DFT results

[HSE06 hybrid DFT] AgCu2SbSe4 in I-42m (remark: without LO-TO splitting): highest-frequency Γ mode without LO–TO splitting = 240 cm⁻¹
[HSEsol] C7H7N5O2S in P-1: calculated direct band gap = 4.838 eV
[rev-vdW-DF2] TeSe3O8 in #6, +2% uniaxial strain along [010]: median of the optical transition energies = 6.063 eV, ΔE vs. the undeformed cell = 1.727 meV/atom, axial stress under uniaxial loading (tensile positive) = 2.121 GPa
[MACE-MPA-0 (machine-learned potential)] AgPtK5O2 in #123 (remark: without LO-TO splitting): highest-frequency Γ mode without LO–TO splitting = 436 cm⁻¹
[r2SCAN meta-GGA] NiCoPd2Ge2 in #115: formation energy from the elements = -0.35 eV atom⁻¹
[OFR2] Pt3Co in #123: V/N = 14.1 Å³/atom; vs experiment: Pt3Co (Pm-3m): volume = 14.06 Å³/atom (diffraction)
[HSE12] Cu5Mg in #189: mean density of states in a window of roughly ±0.2 eV centred on EF = 0.211 states/eV per atom
[optPBE-vdW] NbLi3O4 in #12: V/N = 9.5 Å³/atom; vs experiment: volume = 9.39 Å³/atom (20 K, diffraction)
[HSEsol] CoRbCs2O6 in #225: maximum local spin moment = 1.632 μ_B
[rev-vdW-DF2] CuSiO3 in Pmma, -0.8% biaxial strain in the (001) plane (remark: not the ground state; doubtful: the gap is so narrow that the bands may be inverted): me* = 2.27 mₑ
[PET-MAD-S 1.6+D3(BJ) (machine-learned potential)] Mg5Pb2S4Se3 in #160: lowest zone-center optical phonon frequency (negative if imaginary) = -28.84 cm⁻¹
[AM05] YB6 in #221, +3% uniaxial strain along [111]: mean density of states in a window of roughly ±0.2 eV centred on EF = 0.119 states/eV per atom